First-principles data

Formula	Symmetry	Case	Functional	Remark	Result	observed
HfGa2	I41/amd	(001) surface plane, 6.3 Å film	DFT (PBEsol)	-	surface energy per unit area 1.51 J/m²	-
cubic CaTiO3	Pm-3m	-	DFT (PBEsol)	-	bulk modulus B 190 GPa	CaTiO3 (Pnma): bulk modulus = 179 GPa
Hf2Sn2Te3SSe4	P1	-	DFT (PBE)	-	direction-averaged hole mass mh (harmonic mean) 0.849 m₀; ΔH_mix relative to HfSnS2Se2 (C2) and HfSnTe2Se2 (C2) 2.036 meV per atom	-
WMo3Se3Te5	P3m1	neutral point defect Mo_Se (site 2 of 3), 36-atom cell	DFT (PBE)	doubtful: the moment doesn't fit the electron count, so bands are partly filled on this k-mesh	net spin magnetisation per cell 1.394 μ_B; largest atomic spin magnetic moment 1.243 μ_B	-
tetragonal scheelite BiVO4	-	(001) surface plane, 5.9 Å film	DFT (PBE)	-	valence band maximum below the vacuum level 7.31 eV	-
K	Im-3m	-	DFT (r2SCAN)	-	V/N 76.4 A^3/atom	volume = 72.23 Å³/atom (78 K, diffraction)
TiNbO4	Cmmm	-	SevenNet-l3i5 (machine-learned potential)	-	formation energy -2.71 eV/atom	-
FeMoSi2	P21	(001) surface, 9.4 Å film	DFT (PBE)	-	average DOS within approximately ±0.2 eV of the Fermi level 0.872 states/eV per atom; spin polarization around the Fermi energy -18.57 %; largest atomic spin magnetic moment 1.653 μ_B	-
WN	P63mc	(10-10) surface plane, 10.0 Å film	RPBE	-	average DOS within approximately ±0.4 eV of the Fermi level 0.603 states/eV per atom	-
Mg3NP	Pnma	(100) surface, 8.9 Å film	DFT (LDA)	-	CBM depth below vacuum 2.20 eV	-
InSb-I	-	neutral point defect v_Sb, 32-atom cell	DFT (r2SCAN)	-	mean radial displacement of the defect's first coordination shell (positive outward) -0.349 angstrom; largest displacement of a host atom 0.349 angstrom	-
Mg3Sb2	P-3m1	Ag substituting for Mg (6-fold site), under -1.5% of biaxial strain in the (0001) plane, 1 in 27	SCAN	doubtful: the moment doesn't fit the electron count, so bands are partly filled on this k-mesh	net spin magnetisation per cell 0.500 μ_B; largest atomic spin magnetic moment 0.047 μ_B	-